Computed values

We ran HSE06 on KNaSO4 [Cc] and found that its computed least direct gap is 7.12 eV.
When thallium magnesium chloride (TlMgCl₃) [Cmcm, #63] is calculated with HSE06, the computed least direct gap is 4.75 eV.
We ran HSE06 on Ge2 O6 Si1 [C2, #5] and found that its computed least direct gap is 6.15 eV.
When thallium tetracyanoborate (TlBC₄N₄) [I4₁/a, #88] is calculated with r2SCAN+rVV10, the computed least direct gap is 5.15 eV.
When Pb2BrClF2 [P21/m] is calculated with r2SCAN, the computed least direct gap is 3.31 eV.
We ran HSE06 on CsAlTiO4 [F-43m] and found that its computed least direct gap is 6.08 eV.
We ran HSE06 on As1 Mg1 P1 Sn1 [I2₁2₁2₁, #24] and found that its computed least direct gap is 1.72 eV.
We ran HSE06 on Li1 Po1 Tl1 [Pnma, #62] and found that its computed least direct gap is 1.45 eV.
When F6 Mn1 Ni2 [Cmmm, #65] is calculated with PBE, the computed least direct gap is 0.67 eV.
We ran r2SCAN0 on cesium fluorosilicate (Cs₂SiF₆) [Fm-3m, #225] and found that its computed least direct gap is 10.69 eV and its density is 3.90 g/cm³.
We ran r2SCAN0 on F6 In1 Sc1 [R-3, #148] and found that its computed least direct gap is 9.81 eV, its density is 3.55 g/cm³ and its energy above competing phases is 1 meV/atom.
We ran HSE06 on wurtzite MgSe [P63mc] and found that its computed least direct gap is 3.69 eV. As measured, MgSe (zinc blende, F-43m) has a band gap of 4.05 eV (300 K).
We ran HSE06 on Hg1 K1 Rb1 S2 [P4/nmm, #129] and found that its computed least direct gap is 3.04 eV.
We ran r2SCAN+rVV10 on Rb1 S2 Sc1 [R-3m, #166] and found that its computed least direct gap is 2.86 eV.
When lithium nickelate (LiNiO₂) [C2/c, #15] is calculated with r2SCAN+U, the computed least direct gap is 0.64 eV. Measurements on LiNiO2 (R-3m) find a band gap of 0.4 eV (powder).
We ran HSE06 on Cs3P7 [R32] and found that its computed least direct gap is 2.32 eV.